First-principles data

HSE06@PBE run on WSSe [R3m, No. 160], nanosheet, 2 layers thick finished: computed band gap = 1.48 eV [observed: WSSe (R3m): optical gap = 1.84 eV (film, 1 layer, photoluminescence band centre)]
mBJ run on Al3In5P7As [Cm, No. 8] finished: computed widest gap near the Fermi level = 2.107 eV, computed gap between filled and empty levels = 2.107 eV
DFT-PBEsol run on GaAs (gallium arsenide), (110) slab, film thickness 8.0 Å finished: ionization potential = 4.99 eV [observed: ionisation energy = 5.49 eV ((110) face, photothreshold)]
PBE+D3(BJ) run on Ga2InPAs2(100) [Imm2, No. 44], film thickness 8.1 Å finished: electron affinity = 3.94 eV
DFT-r2SCAN run on ordered Si0.5Ge0.25Sn0.25 [R3m, No. 160] finished: lattice constant a = 4.089 Å, lattice constant c = 20.11 Å
DFT-PBE run on intermetallic CoNiAl2 [Imm2, No. 44] finished: lattice constant a = 4.059 Å, lattice constant b = 5.772 Å, lattice constant c = 12.19 Å
DFT-PBE run on Nb3Te4 [P63/m], (0001) surface, 3.7 Å film finished: surface energy = 0.43 J/m2
DFT-PBEsol run on TiGeSi(001) [C2/c, No. 15], film thickness 8.6 Å finished: work function = 3.89 eV
DFT-PBE run on tetragonal CuMnAs [P4/nmm], neutral Mn vacancy, 24-atom cell, from the pure elements finished: formation energy = -0.12 eV
r2SCAN+rVV10 run on ordered NiGe0.5Si0.5(100) [P2_1, No. 4], film thickness 9.3 Å (remark: doubtful: it includes the strain energy of another functional's geometry) finished: surface energy = 0.97 J/m2
optB88-vdW run on GeBiSbTe4 [R3m, No. 160] finished: lowest optical phonon at the zone centre (negative if imaginary) = 32.67 cm⁻¹
HSE06@PBE run on InP (indium phosphide), (110) slab, film thickness 8.3 Å finished: ionization potential = 5.61 eV [observed: ionisation energy = 5.69 eV (zincblende, (110) face, 300 K, photoemission)]